| Compound | Space group | Case | lab value | Method | Remark | Theoretical energy gap [eV] |
|---|---|---|---|---|---|---|
| Ni2Ru2CoRh | Cm | - | - | r²SCAN | - | 0.0 |
| CaSrBa2Se3S | P1 | - | - | HSE06 | - | 2.8 |
| TiSn2Pt2Te10 | P3m1 | - | - | mBEEF | - | 0.0 |
| BeNa2GeP2 | P3m1 | - | - | PBEsol | - | 1.2 |
| CrPt | Pmma | -3% biaxial strain in the (001) plane | - | PBEsol+SOC | - | 0.0 |
| VZrTiTe6 | Cm | +1.6% biaxial (001) strain at constant perpendicular cell length | - | PBEsol+DMFT | - | 0.0 |
| NbAs (niobium arsenide) | I41md | [100]–[001] shear strain: +1.5% | unstrained NbAs (I41md): band gap = 0 eV (metallic, no gap) | HSE03 | - | 0.0 |
| Cu5PtCo | R3m | at the lattice parameters of CoPtNi5 | - | PBEsol | - | 0.0 |
| AlCuF6 | P-3 | -2.4% biaxial (0001) strain at constant perpendicular cell length | - | HSE06 | doubtful | 3.6 |
| PbSi4C4Sn | Cm | - | - | PBEsol | - | 0.0 |
| C2H6N10S2 | P-1 | - | - | HSE06+D3(BJ) | - | 3.4 |
| Pd2Ca2TeSeO12 | C2 | - | - | HSE06 | - | 3.5 |
| Mg4HgTe5 | R-3m | - | - | revTPSS | - | 0.0 |
| Ba2VO3H | Immm | - | - | AM05 | doubtful: the gap is so narrow that the bands may be crossed or inverted | 0.1 |
| NiAs-type MgS | P63/mmc | - | - | TASK | - | 5.5 |
| CH6F6N3Sb | R-3m | - | - | LDA | - | 2.7 |
| CaLaY2Te4 | Cmmm | - | - | HSE06 | - | 0.0 |
| TiMnBr6 | R-3 | - | - | HSE06 | - | 2.1 |
| 2H-silver aluminate | - | - | AgAlO2 (orthorhombic β, Pna21): band gap = 2.95 eV | HSE06 | - | 2.9 |
| Ag2Ni3Rh | Amm2 | - | - | HISS | - | 0.0 |
| Al6CoGe2 | P-6 | uniaxial strain ε = -3% along [11-20] | - | LDA | - | 0.0 |
| AuAgV6 | Pm-3 | - | - | HSE06 | - | 0.0 |
| CoIr2W | I4/mmm | - | - | rVV10+SOC | - | 0.0 |
| InGa2 | I4/mmm | +3% uniaxial strain along [100] | - | HSEsol | - | 0.0 |